Computed values

Crystal  Space group  Theory  Volume per atom [A^3/atom]  experiment
MnP-type platinum silicide  -  HSE06  14.9  volume 14.95 Å³/atom (diffraction)
monoclinic cobalt phosphorus trisulfide  #12  r2SCAN0  20.4  -